Bi3InS6 (R3m), biaxial ε∥ = +4.5%, (0001) plane
functional: rVV10
volume: 26.8 Å³ per atom

Bi2OSe2 (Cmc21)
functional: DFT-LDA
volume: 23.5 Å³ per atom

Ru3Ge2 (P-3m1)
functional: hybrid DFT (HSE06)
volume: 14.8 Å³ per atom

Ti2Co (I4/mcm)
functional: SCAN+rVV10
volume: 14.5 Å³ per atom
lab value: Ti2Co (Fd-3m): volume 12.70 Å³/atom (diffraction)

LuAgS2 (C2)
functional: PET-OMat-S+D3(BJ) (machine-learned potential)
volume: 20.6 Å³ per atom

KNaSe6At2 (R3)
functional: DFT (r2SCAN)
volume: 39.8 Å³ per atom

α-cristobalite silica, biaxial ε∥ = +1%, (001) plane
functional: Tersoff (force field)
volume: 15.5 Å³ per atom
lab value: unstrained SiO2 (P41212): volume 14.35 Å³/atom (diffraction)

ilmenite-type MgGeO3 (R-3)
functional: r2SCAN+D3(BJ)
volume: 9.6 Å³ per atom
lab value: volume 9.67 Å³/atom (diffraction)

InAl3P2As2 (R3m), +1% biaxial strain in the (0001) plane
functional: r2SCAN0
volume: 23.0 Å³ per atom

wurtzite CdSe (P63mc), at 6 GPa
functional: PBEsol+D3
volume: 25.4 Å³ per atom
lab value: CdSe (P63mc) at ambient pressure: volume 28.05 Å³/atom (diffraction)

Hf3Cu (P4/mmm)
functional: optPBE-vdW
volume: 19.7 Å³ per atom

InBiS2 (P2/c)
functional: PET-OMat-S (machine-learned potential)
volume: 26.4 Å³ per atom

lead(II) oxide (I4/m)
functional: r2SCAN+rVV10
volume: 22.4 Å³ per atom
lab value: PbO (P4/nmm): volume 19.68 Å³/atom (77 K, diffraction)

Ti3TaAl2C2 (P3m1)
functional: hybrid DFT (HSE06)
volume: 13.8 Å³ per atom

BaCaAuBi (F-43m)
functional: DFT (r2SCAN)
volume: 32.0 Å³ per atom

Al2SeSCl2 (P-1)
functional: r2SCAN+D3(BJ)
volume: 25.0 Å³ per atom

Ba2ZnGe (R3m)
functional: DFT (PBEsol)
volume: 36.3 Å³ per atom

SrAlGaGe2O8 (P3)
functional: SevenNet-l3i5 (machine-learned potential)
volume: 15.4 Å³ per atom

tin selenide (Fmm2)
functional: DFT-LDA
remark: doubtful
volume: 26.7 Å³ per atom
lab value: SnSe (Fm-3m): volume 27.27 Å³/atom (diffraction)

L10 CrPt
functional: MACE-MPA-0 (machine-learned potential)
volume: 14.4 Å³ per atom

Ba2Ag3P (Pmm2)
functional: PET-OMat-S (machine-learned potential)
volume: 28.9 Å³ per atom

Cs2KInBrCl3 (Pm)
functional: PET-OMAD-S (machine-learned potential)
volume: 36.6 Å³ per atom

Al2S2Te (I41md)
functional: revM06
volume: 25.2 Å³ per atom

LaIrGa3 (Fmm2)
functional: MACE-MPA-0 (machine-learned potential)
volume: 20.4 Å³ per atom

Pd9InSb2 (P-3m1)
functional: rev-vdW-DF2
volume: 16.2 Å³ per atom

SrAg2S2 (P-3m1)
functional: WC
volume: 21.4 Å³ per atom

Zr3Rh2Cu (P4/mmm)
functional: DFT (r2SCAN)
volume: 17.5 Å³ per atom

ordered Ta0.125Nb0.875 (P4/mmm)
functional: DFT (PBEsol)
volume: 17.5 Å³ per atom

CsNaTeBr4Cl2 (C2)
functional: DFT (PBEsol)
volume: 38.7 Å³ per atom

W2TaAl3 (Cmmm)
functional: OFR2
volume: 15.5 Å³ per atom

BeZnGeTe4 (I-4)
functional: DFT (r2SCAN)
volume: 28.7 Å³ per atom

lithium indium diselenide (R-3m)
functional: MACE-MPA-0 (machine-learned potential)
volume: 21.9 Å³ per atom